First-principles data

InGa3N2As2 in Amm2
functional: PET-OMat-S (machine-learned potential)
Voigt–Reuss–Hill shear modulus: 39.84 GPa
VRH-averaged elastic modulus E: 103.3 GPa

indium nitride
functional: rev-vdW-DF2
Voigt–Reuss–Hill shear modulus: 51.47 GPa
VRH-averaged elastic modulus E: 136.0 GPa
stiffness matrix element C11: 201.9 GPa
stiffness matrix element C12: 99.79 GPa
stiffness matrix element C13: 80.74 GPa
stiffness matrix element C33: 213.0 GPa
experiment: C12 = 104 GPa (wurtzite, 300 K); InN (P63mc): C11 = 225 GPa (film, grazing-incidence inelastic x-ray scattering), C13 = 108 GPa (film, grazing-incidence inelastic x-ray scattering), C33 = 265 GPa (film, grazing-incidence inelastic x-ray scattering)

FeReS4 in P2/m
functional: PET-OMat-S (machine-learned potential)
Voigt–Reuss–Hill shear modulus: 100.2 GPa
VRH-averaged elastic modulus E: 243.4 GPa

B2 PtAl
functional: MEAM (force field)
Voigt–Reuss–Hill shear modulus: 67.94 GPa
VRH-averaged elastic modulus E: 186.4 GPa
ΔE relative to P213: -202.1 meV atom⁻¹
νH: 0.372

rutile tin dioxide in P42/mnm, started as rutile
functional: DFT (LDA)
Voigt–Reuss–Hill shear modulus: 73.60 GPa
VRH-averaged elastic modulus E: 195.4 GPa
stiffness matrix element C11: 208.4 GPa
stiffness matrix element C12: 174.0 GPa
stiffness matrix element C13: 144.6 GPa
stiffness matrix element C33: 400.0 GPa
experiment: shear modulus = 101.67 GPa (rutile, 298 K, Hill average from single-crystal constants, ultrasonic pulse), Young's modulus = 262 GPa (single crystal, Voigt-Reuss-Hill average of ultrasonic elastic constants), C11 = 261.7 GPa (single crystal), C12 = 177.2 GPa (single crystal), C13 = 156 GPa (single crystal, ultrasonic pulse superposition), C33 = 449.6 GPa (cassiterite (rutile structure), 298 K)

BiGaPSb in Pmm2
functional: PET-OMAD-S (machine-learned potential)
Voigt–Reuss–Hill shear modulus: 14.00 GPa
VRH-averaged elastic modulus E: 37.76 GPa
νH: 0.349
longitudinal wave velocity of the polycrystalline aggregate: 3.011 km s⁻¹
vt (polycrystal): 1.452 km s⁻¹
Debye temperature from elastic wave velocities: 162.0 K

Hg2Ga in P-62m
functional: PET-OMat-S (machine-learned potential)
Voigt–Reuss–Hill shear modulus: 2.33 GPa
VRH-averaged elastic modulus E: 6.80 GPa
stiffness matrix element C11: 33.37 GPa
stiffness matrix element C12: 29.71 GPa
stiffness matrix element C13: 25.26 GPa
stiffness matrix element C33: 25.80 GPa

Ni2InSb in Pmn21
functional: PET-OMat-S (machine-learned potential)
Voigt–Reuss–Hill shear modulus: 29.63 GPa
VRH-averaged elastic modulus E: 80.02 GPa

AgWO3 in Pm-3m
functional: PET-MAD-S 1.6 (machine-learned potential)
Voigt–Reuss–Hill shear modulus: 87.63 GPa
VRH-averaged elastic modulus E: 234.7 GPa
stiffness matrix element C11: 465.0 GPa
stiffness matrix element C12: 132.6 GPa
stiffness matrix element C44: 55.39 GPa
νH: 0.339

CsCl-type cesium bromide
functional: PET-MAD-S 1.6 (machine-learned potential)
Voigt–Reuss–Hill shear modulus: 9.86 GPa
VRH-averaged elastic modulus E: 23.80 GPa
stiffness matrix element C11: 29.68 GPa
stiffness matrix element C12: 5.51 GPa
stiffness matrix element C44: 8.60 GPa
νH: 0.208
experiment: shear modulus = 8.8 GPa, Young's modulus = 22.3 GPa (polycrystal, 300 K, Hill average computed from single-crystal elastic constants), C11 = 31 GPa (single crystal, 293 K, ultrasonic), C12 = 8.4 GPa (single crystal, 293 K, ultrasonic), C44 = 7.5 GPa (single crystal, 293 K, ultrasonic), Poisson's ratio = 0.27 (isotropic value compiled from measured elastic data)

rock-salt CrN in Fm-3m
functional: PET-OMat-S (machine-learned potential)
remark: not the ground state
Voigt–Reuss–Hill shear modulus: 136.0 GPa
VRH-averaged elastic modulus E: 332.9 GPa
stiffness matrix element C11: 453.0 GPa
stiffness matrix element C12: 74.48 GPa
stiffness matrix element C44: 108.8 GPa
νH: 0.224
experiment: Young's modulus = 400 GPa (B1-NaCl); CrN (Fm-3m): C11 = 540 GPa (film, X-ray diffraction strain analysis of a polycrystalline coating), Poisson's ratio = 0.22 (film)

Pb2ZrHfO6 in P4/mmm
functional: MACE-MPA-0 (machine-learned potential)
Voigt–Reuss–Hill shear modulus: 79.91 GPa
VRH-averaged elastic modulus E: 206.6 GPa
stiffness matrix element C11: 267.6 GPa
stiffness matrix element C12: 134.9 GPa
stiffness matrix element C13: 95.48 GPa
stiffness matrix element C33: 307.3 GPa